La2NiSi (P21/m); r²SCAN; bulk modulus 62 GPa
triclinic Mg12C15H16I8Br16 (P1, no. 1); HSE; computed least direct gap 3.27 eV; computed band gap with spin-orbit coupling 3.27 eV
Cs4ZnSe3 (P-1); r2SCAN+rVV10; volume 41.6 Å³ per atom
(001)-oriented monoclinic Ti2Mo2N5 surface (C2/m, no. 12); r²SCAN; surface energy 1.50 J/m²
FeAsSe (P21/c), (001) surface, no spin; r²SCAN; surface energy 1.01 J/m²
trigonal KAg(CN)2 (P-31c, no. 163); r²SCAN; hole self-trapping energy 0.41 eV; depth of the self-trapped hole's level 0.79 eV
(100)-oriented orthorhombic tin diselenide surface (Pnma, no. 62); r2SCAN+rVV10; surface energy 0.33 J/m²
orthorhombic ordered ScSe0.25S0.75 (Cmmm, no. 65); r²SCAN; shear modulus 56 GPa; Young's modulus 141 GPa
monoclinic In2GaAl14Sb17 (Cm, no. 8); r2SCAN+rVV10; density 4.51 g/cm³; energy above competing phases 4 meV/atom; cohesive energy 3.41 eV/atom
orthorhombic Cu4CdZnGe2O8 (Pbcm, no. 57); r²SCAN; density 6.26 g/cm³; energy above competing phases 35 meV/atom; cohesive energy 4.26 eV/atom
tetragonal NaCaPd8Al2 (P4/nmm, no. 129), B_i; r²SCAN; binding energy of one added B atom 2.29 eV; volume that one added B atom takes up 6.8 Å³; change of the cell's net moment with one B atom added 0.00 μB
triclinic K7In7Al2S16 (P1, no. 1); r2SCAN+rVV10; net magnetic moment 0.00 μB per atom
cubic TiTc (Pm-3m, no. 221); r²SCAN; volume 14.8 Å³ per atom [experiment: volume 15.04 Å³/atom (diffraction)]
triclinic Mg12Be12Al3Si22P47 (P1, no. 1); LAK; formation energy -0.43 eV per atom
(103)-oriented tetragonal MnIr2 surface (I4/mmm, no. 139), slab: large; r²SCAN; adsorption energy of N by r2SCAN -0.26 eV; adsorption energy of O by r2SCAN -0.38 eV; adsorption energy of N less that of O by r2SCAN 0.12 eV
cubic KWO3 (Pm-3m, no. 221); r2SCAN+rVV10; formation energy -2.39 eV per atom
(100)-oriented cubic NaSr7Ge8O24 surface (Pm-3m, no. 221); r²SCAN; surface energy 1.19 J/m²
Ba6CaI2F12 (P-6); r²SCAN; density 5.32 g/cm³; cohesive energy 5.16 eV/atom
triclinic USc6C6 (P1, no. 1); r²SCAN; formation energy -0.58 eV per atom
Rh2ZnTe (Fm-3m); r2SCAN+rVV10; formation energy -0.15 eV per atom
GaThN (Cmcm); r2SCAN+rVV10; volume 20.6 Å³ per atom
cubic Ca3Mg8Rh4 (Fm-3m, no. 225); r²SCAN; density 4.05 g/cm³; energy above competing phases 28 meV/atom; cohesive energy 3.15 eV/atom; states at Fermi level 0.35 per eV per atom
monoclinic Ca2Gd4Al7Si3O23N (C2, no. 5), site: Gd4; PBEsol ΔSCF; Stokes shift of Ce³⁺ 0.29 eV
BiTeSe (C2/m); r2SCAN+rVV10; volume 32.9 Å³ per atom
hexagonal Zr5SiBi3 (P6_3/mcm, no. 193); r²SCAN; formation energy -0.61 eV per atom
Bi2S (P-3m1); r2SCAN+rVV10; surface energy of the lowest termination of the easiest face 0.15 J/m²; work function of the lowest termination of the easiest face 5.25 eV
rhombohedral HfW3C4 (R3m, no. 160); r²SCAN; density 15.03 g/cm³; energy above competing phases 103 meV/atom; cohesive energy 7.89 eV/atom; states at Fermi level 0.20 per eV per atom
rhombohedral K3H(CO3) (R-3c, no. 167); r2SCAN+rVV10; shear modulus 12 GPa; Young's modulus 31 GPa
monoclinic Mg2AuI5 (C2/m, no. 12); r²SCAN; density 4.87 g/cm³; energy above competing phases 34 meV/atom; cohesive energy 2.55 eV/atom
triclinic SrSn3Nb8O24 (P1, no. 1); r²SCAN; shear modulus 56 GPa; Young's modulus 143 GPa
monoclinic GeSi3H2Br2 (Pm, no. 6); r2SCAN+rVV10; density 3.02 g/cm³; energy above competing phases 92 meV/atom; cohesive energy 3.47 eV/atom
cubic Ba16ThSn15O48 (Fm-3m, no. 225); B3LYP; computed band gap 2.79 eV